According to r2SCAN, of the electrons alone, at long wavelengths, CsCu2I3 in Cmcm has a birefringence of 0.078 and a refractive index of 2.049.
At the r2SCAN, of the electrons alone, at long wavelengths level, Pb2SnF6 in Pcc2 shows a birefringence of 0.033 and a refractive index of 1.848.
At the r2SCAN, of the electrons alone, at long wavelengths level, LiIn2Te3I in Cm shows a birefringence of 0.187 and a refractive index of 2.522.
According to r2SCAN, of the electrons alone, InBrF2 in C2/m has a birefringence of 0.168 and a refractive index of 1.665.
At the r2SCAN, of the electrons alone, at long wavelengths level, ZrTi2S6 in P-31m shows a birefringence of 1.221 and a refractive index of 3.498.
At the r2SCAN, of the electrons alone level, tetragonal TlInTe2 in I4/mcm shows a birefringence of 0.190 and a refractive index of 3.350.
According to r2SCAN, of the electrons alone, at long wavelengths, Cs2SiAs2 in Ibam has a birefringence of 0.524 and a refractive index of 2.367.
According to r2SCAN, of the electrons alone, at long wavelengths, LiBF4 in Cc has a birefringence of 0.002 and a refractive index of 1.264.
At the HSE06, of the electrons alone, at long wavelengths level, Ba(N3)2 in R-3m shows a birefringence of 0.504 and a refractive index of 1.638.
According to r2SCAN, of the electrons alone, at long wavelengths, Rb2SnBr2Cl2 in I4/mmm has a birefringence of 0.232 and a refractive index of 1.960.
According to r2SCAN, of the electrons alone, PdGeO3 in Pmma has a birefringence of 0.309 and a refractive index of 2.170.
At the r2SCAN, of the electrons alone, at long wavelengths level, SbOI in Pnma shows a birefringence of 0.177 and a refractive index of 2.370.
At the r2SCAN, of the electrons alone, at long wavelengths level, K4Te3 in R-3m shows a birefringence of 0.711 and a refractive index of 2.059.
According to r2SCAN, of the electrons alone, at long wavelengths, Y5As2O10(N3) in C2/m has a birefringence of 0.131 and a refractive index of 2.000.
At the r2SCAN, of the electrons alone, at long wavelengths level, InSiTe3 in R-3 shows a birefringence of 0.649 and a refractive index of 3.295.
According to r2SCAN, of the electrons alone, at long wavelengths, CsGaSe2-mC16 in C2/c has a birefringence of 0.251 and a refractive index of 2.044.
At the HSE06, of the electrons alone, at long wavelengths level, TlCaF3 in Pm-3m shows a birefringence of 0.000 and a refractive index of 1.618.
At the r2SCAN, of the electrons alone, at long wavelengths level, tetragonal BiOBr in P4/nmm shows a birefringence of 0.369 and a refractive index of 2.460. When BiOBr (layered BiOBr, P4/nmm) is measured, the refractive index is 2.2 (nanostructure, at 1550 nm, in the basal plane, spectral ellipsometry).
At the HSE06, of the electrons alone, at long wavelengths level, Al(CN2)F in Pmmm shows a birefringence of 0.506 and a refractive index of 1.695.
According to r2SCAN, of the electrons alone, at long wavelengths, Pb3SnTe4 in R-3m has a birefringence of 0.017 and a refractive index of 5.264.
According to r2SCAN, of the electrons alone, at long wavelengths, BiO(IO3) in Pca21 has a birefringence of 0.119 and a refractive index of 2.298.
At the r2SCAN, of the electrons alone, at long wavelengths level, KSeCN in P-1 shows a birefringence of 0.380 and a refractive index of 1.675.
According to r2SCAN, of the electrons alone, at long wavelengths, LuAuTe2 in P-421m has a birefringence of 0.361 and a refractive index of 3.619.
At the r2SCAN, of the electrons alone, at long wavelengths level, SrS4O13 in C2/c shows a birefringence of 0.054 and a refractive index of 1.539.